Simulation summary

DFT (PBEsol) run on monoclinic Y₄Cu₃AgSn₂ (Cm, #8) finished: mean atomic volume = 21 A^3/atom
PET-OMat-S (machine-learned potential) run on tetragonal YRu₂P₂ (I4/mmm, #139) finished: mean atomic volume = 16 A^3/atom
HSE06 hybrid DFT run on tetragonal Ag₂CdSiTe₄ (I-42m, #121) finished: mean atomic volume = 32 A^3/atom
DFT (PBEsol) run on trigonal NaInSnF₆ (P312, #149), +0.5% biaxial strain in the (0001) plane finished: mean atomic volume = 18 A^3/atom
PET-OMat-S (machine-learned potential) run on hexagonal ordered Zr₀.₅Ti₀.₅B₂ (P6/mmm, #191), 1 + 1 superlattice finished: mean atomic volume = 9 A^3/atom
r2SCAN meta-GGA run on orthorhombic Mg₂BiPO₆ (Cmcm, #63) finished: mean atomic volume = 12 A^3/atom; vs experimental value: Mg2BiPO6 (Pnma): volume = 12.25 Å³/atom (diffraction)
TM run on trigonal TiSi₂C₃ (P3m1, #156) finished: mean atomic volume = 11 A^3/atom
rev-vdW-DF2 run on tetragonal BaAg₃In (I4mm, #107) finished: mean atomic volume = 26 A^3/atom
DFT (PBEsol) run on monoclinic Al₄Sb₃N (Cm, #8) finished: mean atomic volume = 23 A^3/atom
r2SCAN meta-GGA run on monoclinic CaNb₂O₆ (C2/m, #12), -1% biaxial strain in the (001) plane finished: mean atomic volume = 14 A^3/atom; vs experimental value: unstrained CaNb2O6 (Pbcn): volume = 12.41 Å³/atom (diffraction)
r2SCAN meta-GGA run on monoclinic Sn₅GeSe₆ (C2/m, #12) finished: mean atomic volume = 26 A^3/atom
BEEF-vdW run on Ti3S5Se (R3) finished: mean atomic volume = 21 A^3/atom
DFT (PBEsol) run on orthorhombic Ag₃Zn₅ (Cmmm, #65) finished: mean atomic volume = 15 A^3/atom
r2SCAN meta-GGA run on tetragonal LaMgAg (I4/mmm, #139) finished: mean atomic volume = 26 A^3/atom
HSE12s run on orthorhombic ordered SrAuP₀.₅Sb₀.₅ (Amm2, #38) finished: mean atomic volume = 26 A^3/atom
revTPSS run on CsRb2Na3As2 (R-3m) finished: mean atomic volume = 39 A^3/atom
N12 run on Al3As2Bi (Imm2) finished: mean atomic volume = 25 A^3/atom
DFT-LDA run on tetragonal CuAlSnSe₄ (I-4, #82), +2% biaxial strain in the (001) plane finished: mean atomic volume = 24 A^3/atom
DFT (PBEsol) run on monoclinic Nb₅Hf (C2/m, #12), -0.5% uniaxial strain along [100] finished: mean atomic volume = 18 A^3/atom
r2SCAN+D3(BJ) run on orthorhombic SiC (Cmmm, #65), +1.6% biaxial strain in the (001) plane finished: mean atomic volume = 15 A^3/atom; vs experimental value: unstrained SiC (R3m): volume = 10.33 Å³/atom (diffraction)
SevenNet-0 (machine-learned potential) run on rhombohedral Mo₂CGe (R3m, #160) finished: mean atomic volume = 13 A^3/atom
DFT-LDA run on 3R-MoS₂ (R3m, #160) finished: mean atomic volume = 17 A^3/atom; vs experimental value: volume = 17.61 Å³/atom (diffraction)
DFT-LDA run on monoclinic NiAs₂ (C2/c, #15) finished: mean atomic volume = 17 A^3/atom; vs experimental value: NiAs2 (Pnnm): volume = 16.29 Å³/atom (diffraction)
PBEsol+U run on tetragonal LaNi₂B₂C (I4/mmm, #139) finished: mean atomic volume = 11 A^3/atom
r2SCAN meta-GGA run on zinc-blende MgSe (F-43m), -0.8% biaxial strain in the (001) plane finished: mean atomic volume = 26 A^3/atom
r2SCAN meta-GGA run on hexagonal Nb₂CSi (P6₃/mmc, #194) finished: mean atomic volume = 14 A^3/atom
PET-OMAD-S (machine-learned potential) run on orthorhombic Li₂SrGeSe₂S₂ (Fmm2, #42) finished: mean atomic volume = 22 A^3/atom
PET-OMAD-S (machine-learned potential) run on MgCu2HfTe4 (I-42m) finished: mean atomic volume = 29 A^3/atom
PET-OMAD-S (machine-learned potential) run on tetragonal HfTaAg (P4/nmm, #129) finished: mean atomic volume = 18 A^3/atom
SCAN+rVV10 run on trigonal HfTaSe₂Te₂ (P-3m1, #164) finished: mean atomic volume = 26 A^3/atom
HSE06 hybrid DFT run on ZnGeN2 (P63/mmc) finished: mean atomic volume = 14 A^3/atom; vs experimental value: ZnGeN2 (Pna21): volume = 11.40 Å³/atom (diffraction)
DFT-LDA run on Be3CdZn2Te6 (P3m1) finished: mean atomic volume = 25 A^3/atom